r2SCAN gives PtCuAl2 (P4/mmm) (remark: without LO-TO splitting) a top optical phonon of 319 cm⁻¹.
PBE predicts that Al3NPAs (P3m1, trigonal) (+1.5% uniaxial strain along [0001], other dimensions held) has an energy relative to the unstrained cell of 2.441 meV/atom and a uniaxial stress, positive in tension of 2.989 GPa.
GFN1-xTB (tight binding) predicts that 19H-silicon carbide (+1% biaxial strain in the (10-10) plane, other dimensions held) (remark: doubtful) has a mean electron mass of 0.62 electron masses. In the lab, unstrained SiC (α, P63mc) shows an electron mass of 0.6 m_e (averaged effective mass).
PBE+D3(BJ) gives ilmenite-type magnesium metastannate (R-3, rhombohedral) (at 5 GPa) a volume of 11.3 Å³ per atom.
PBE predicts that pyrite-type ruthenium oxide (remark: doubtful: it includes the strain energy of another functional's geometry) has an energy of formation of -0.94 eV per atom. Experimentally, RuO2 (P42/mnm) has a formation enthalpy of -313.5 kJ/mol (298.15 K, solid-electrolyte emf with measured heat capacities).
PBE gives AgInOSe (I212121, orthorhombic) an energy of formation of -0.60 eV per atom.
PBEsol gives ScGa3Al4N8 (Cm, monoclinic) a volume of 11.3 Å³ per atom.
PBE predicts that hcp copper (+1.2% biaxial strain in the (11-20) plane) has a volume of 12.0 Å³ per atom. Experimentally, unstrained Cu (Fm-3m) has a volume of 11.81 Å³/atom (diffraction).
r2SCAN gives Li3NiIrO5 (P-1, triclinic) a net moment of 0.00 μB per atom.
PBE+D3(BJ) predicts that niobium disulphide (NbS2) (P-3m1, trigonal) (+1% biaxial strain in the (0001) plane) has a strain normal to the (0001) plane of -0.379 %.
PBE gives Hf2SnSiO8 (I-4m2, tetragonal) (-1% biaxial strain in the (100) plane) a mean electron mass of 0.56 electron masses.
MACE-MPA-0 (machine-learned potential) predicts that Y2Sc2InN5 (Cm, monoclinic) has an energy relative to the C2/m order of -6.988 meV/atom.
rigid-ion Morse (force field) predicts that MgZnAl4O8 (F-43m, cubic) (+1.2% biaxial strain in the (001) plane) has an energy relative to the unstrained cell of 1.744 meV/atom and a mean in-plane stress, positive in tension of 2.457 GPa.
MACE-MPA-0+D3(BJ) (machine-learned potential) predicts that VBrCl (Cm, monoclinic) (remark: doubtful) has an energy of formation of -1.15 eV per atom.
PBE predicts that Li3SbTe3S (R3m) has a hole mass (harmonic mean over directions) of 1.002 m_e, a shear modulus (Hill average) of 3.62 GPa, a Young's modulus (Hill average) of 9.01 GPa, an elastic constant C11 of 9.83 GPa and an elastic constant C12 of 2.98 GPa.
PBE gives CdHgS2 (P3m1, trigonal) (-1.2% biaxial strain in the (10-10) plane) (remark: without LO-TO splitting) a top optical phonon of 298 cm⁻¹.